First-principles data

| crystal | symmetry | case | method | remark | average volume per atom [Å³ per atom] | measured |
|---|---|---|---|---|---|---|
| Hf2CoNi3Si4 | C222 | -1% uniaxial strain along [100] | MACE-MPA-0 (machine-learned potential) | - | 13.5 | - |
| hexagonal GeO2 | - | - | PBE | - | 14.0 | volume = 13.54 Å³/atom (298 K, diffraction) |
| hexagonal close-packed Ti | - | - | PBE | - | 17.4 | volume = 17.66 Å³/atom (diffraction) |
| Al2RhLi | Fm-3m, cubic | - | SCAN | - | 13.3 | volume = 13.35 Å³/atom (diffraction) |
| InGaPSb | Pmm2 | -0.8% biaxial strain in the (001) plane | PET-OMAD-S+D3(BJ) (machine-learned potential) | - | 25.7 | - |
| NbNaO2 | P63/mmc, hexagonal | - | optB88-vdW | - | 11.1 | volume = 11.01 Å³/atom (diffraction) |
| α-Bi2Mg3 | P-3m1, trigonal | - | LAK | - | 29.3 | - |
| SnSi2 | Imm2, orthorhombic | - | LAK | - | 25.4 | - |
| Cr7LaO12 | C2/m, monoclinic | - | PBE+U | - | 10.7 | - |
| WMoN2 | P63/mmc | -0.75% biaxial strain in the (0001) plane | PET-OMat-S (machine-learned potential) | - | 10.1 | - |
| SnBaF6 | R-3, rhombohedral | biaxial ε_∥ = +1.5%, (0001) plane | PBE | doubtful: the cell may not be fully relaxed | 16.2 | - |
| WSnLi2O6 | P4/m, tetragonal | pressure: 10 GPa | PBEsol | - | 10.6 | - |
| MnCaBaF6 | Aea2, orthorhombic | - | PBE+U | - | 15.8 | - |
| InSc4Y3N8 | Pm, monoclinic | pressure: 6 GPa | PBE | - | 12.5 | - |
| PbSi2CGe2 | P3m1, trigonal | - | PBE | - | 18.9 | - |
| Pb4SeS3 | Pm-3m, cubic | - | PET-OMat-S (machine-learned potential) | - | 27.9 | - |
| Pb3Ge2Si | P3m1, trigonal | - | PBE | - | 32.7 | - |
| GaAl5P6 | Cm | -2.4% uniaxial strain along [010] | SevenNet-0 (machine-learned potential) | - | 20.7 | - |
| Ni2LaGe2 | I4/mmm, tetragonal | - | PET-OMat-S (machine-learned potential) | - | 17.5 | - |
| Zr2WAlN4 | Cm | - | rev-vdW-DF2 | - | 11.2 | - |
| Pb3Ca | Pm-3m, cubic | - | PBE | - | 30.5 | volume = 29.25 Å³/atom (diffraction) |
| In4Sb3P | P-43m, cubic | [110] axis strained uniaxially by +0.75% | MACE-MPA-0+D3(BJ) (machine-learned potential) | - | 32.4 | - |
| GaAlN2 | P3m1 | +4.5% biaxial strain in the (0001) plane | PBEsol | - | 11.6 | - |
| ZrHfCl8 | P2, monoclinic | biaxial ε_∥ = +1%, (100) plane | LDA | - | 24.6 | - |
| NbZrN2 | P-6m2, hexagonal | - | PBEsol | - | 11.2 | - |
| Al2NP | P-4m2, tetragonal | - | PBEsol | - | 14.8 | - |
| NbTaAs2 | Imm2, orthorhombic | biaxial ε_∥ = +0.8%, (100) plane | MACE-MPA-0+D3(BJ) (machine-learned potential) | - | 17.1 | - |
| GeSi3O8 | P3 | at 1.5 GPa | PET-OMAD-S+D3(BJ) (machine-learned potential) | - | 15.2 | - |
| TiWO4 | Cmmm, orthorhombic | [010] axis strained uniaxially by +1% | PET-MAD-S 1.6 (machine-learned potential) | - | 10.9 | - |
| rhombohedral Sb | - | - | r2SCAN | - | 31.3 | volume = 30.21 Å³/atom (299 K, diffraction) |
| SnCuAu2 | P3m1, trigonal | - | PBE | - | 19.1 | - |
| HFeSe2 | Pnnm, orthorhombic | biaxial ε_∥ = +1.5%, (100) plane | MACE-MPA-0 (machine-learned potential) | - | 14.7 | - |